ScVO4 (#13), (010) surface, 15.6 Å film | r²SCAN+rVV10 | calculated band gap 2.35 eV; vs experiment: bulk ScVO4 (I41/amd): optical gap 3.49 eV (77 K, lowest band of the luminescence excitation spectrum)
BeIn2SiN4 (#121) | DFT-HSE06 | calculated band gap 2.60 eV
IrNiSn4 (#123), (101) surface, 14.5 Å film | DFT-PBEsol | calculated band gap 0.00 eV
MnPt2Al (#123) | DFT-HSE06 (remark: not the ground state) | calculated band gap 0.00 eV
In2HfSiO7 (Cm), (010) surface, 8.8 Å film | DFT-HSE06 | calculated band gap 4.26 eV
TaPd3, thin film exposing the (10-10) face, about 14 Å thick ({10-10} on the underlying hexagonal axes), with Au for the outermost Pd | DFT-HSE06 | calculated band gap 0.00 eV
ZrTaRu, thin film exposing the (110) face, about 11 Å thick, with Co for the outermost Ru | DFT-HSE06 | calculated band gap 0.00 eV
Ag2CdSiS3Te (#8), (010) surface, 7.9 Å film | DFT-HSE06 | calculated band gap 2.51 eV